Crystal; Symmetry; System; Functional; Result; experimental value
Cu4O; C2/c; -; r2SCAN meta-GGA; ΔH_f -0.3 eV per atom; -
ZrSnGe; Immm; -; r2SCAN meta-GGA; volume 23 Å³/atom; -
LiCoMnO4; Imma; -; r2SCAN+U; magnetic moment per atom 0.0 μB per atom; -
BaInAlSi; Cm; -; r2SCAN meta-GGA; magnetic moment per atom 0.0 μB per atom; -
zinc arsenide (Zn3As2); R-3; -; r2SCAN meta-GGA; calculated VBM–CBM gap 0.3 eV; Zn3As2 (I41/acd): band gap 1.0 eV
disilver trioxide (Ag2O3); Fdd2; treated as non-magnetic; r2SCAN meta-GGA; "crystallographic density D_x 7.00 g/cm3; atomisation energy per atom 2.90 eV per atom"; Ag2O3 (Fdd2): density 7.084 g/cm³
Ti2SiO6; P-1; -; r2SCAN+rVV10; ΔH_f -3.2 eV per atom; -
SrAgAl; C2/m; -; r2SCAN meta-GGA; ΔH_f -0.3 eV per atom; -